With r2SCAN meta-GGA, we obtain for Y2ON (R-3m) a formation energy of -2.59 eV/atom. With r2SCAN meta-GGA, we obtain for the (100) face of GeSiS4 (I-4) a surface energy of 0.47 J/m2. Calculations on ZnInAlO4 (Cmcm) with HSE06 hybrid DFT yield a formation energy of -2.09 eV/atom. With HSE06 hybrid DFT, we obtain for ZnTiN2 (Pna21) a formation energy of -0.97 eV/atom. With r2SCAN meta-GGA, we obtain for the (151) face of Sc5Ir4Ga (Cmmm) a surface energy of 1.80 J/m2. With r2SCAN meta-GGA, we obtain for Y3Pd15Bi2 (P63/mmc) (nonmagnetic calculation) a density of 11.01 g/cm³, a cohesive energy of 4.55 eV/atom and a states at Fermi level of 0.259 per eV per atom. With DD-r2SCANH with spin-orbit coupling, we obtain for Y2O2Te (Amm2) a calculated band gap of 2.52 eV. With r2SCAN+U, we obtain for Sr2YFe3O8 (P4/mmm) a formation energy of -2.58 eV/atom. Calculations on Ba3O2 (R-3m) with r2SCAN+rVV10 yield a magnetic moment of 0.00 μB/atom. Calculations on CuAu-ordered Ga2SbAs with the study of doping limits (r2SCAN+rVV10, against HSE06's band edges) yield a p-type doping limit above the valence-band top of -0.92 eV and a n-type doping limit below the conduction-band bottom of -0.47 eV. With r2SCAN+rVV10, we obtain for Li8Ba3Ca3Si4N12 (C2/m) a volume of 12.1 Å³/atom. Calculations on wolframite-type nickel molybdate with r2SCAN+U+rVV10 yield a shear modulus of 52 GPa and a Young's modulus of 141 GPa. Calculations on the H interstitial in MgZnSiO4 (Imma) with r2SCAN meta-GGA (remark: in a cell of 28 atoms) yield a volume that one added H atom takes up of 11.3 Å³. Calculations on Ta48MnSi15 (P1) with r2SCAN meta-GGA yield a volume of 16.8 Å³/atom. With band alignment in G0W0 (on r2SCAN's bands), we obtain for the (010) face of Ca2Y2HfSi3O13 (P-1) an ionisation energy by G0W0 at the most stable face of 7.89 eV and an electron affinity by G0W0 at the most stable face of -0.13 eV. With HSE06 hybrid DFT, we obtain for In4AlSbAs4 (I-4) a volume of 28.4 Å³/atom. Calculations on CsCu2NbSe2S2 (P-4) with r2SCAN+rVV10 yield a density of 3.94 g/cm³, an energy above competing phases of 46 meV/atom and a cohesive energy of 4.32 eV/atom. With HSE06+D3, we obtain for Sb3AsO6 (P-1) a formation energy of -1.26 eV/atom. Calculations on Ta3W2Ni4 (I4/mmm) with r2SCAN, from the Fermi surface yield a mean plasma frequency of 3.70 eV. Calculations on the (110) surface of Sr2ZnO3 (Immm) with r2SCAN meta-GGA yield a surface energy of 0.77 J/m2. Calculations on ScZr4Ir2Cu3Sn5 (C2) with r2SCAN meta-GGA yield a bulk modulus of 121 GPa. Calculations on NaV2O5 (Pmmn) with r2SCAN meta-GGA yield a volume of 12.1 Å³/atom. When it is measured, the volume is 12.25 Å³/atom (295 K, diffraction). With r2SCAN meta-GGA, we obtain for the (001) face of Ca5LaCoGe5 (P21/m) an ionization potential of 2.47 eV. Calculations on PbBi2O4 (P2) with optB86b-vdW yield a magnetic moment of 0.00 μB/atom.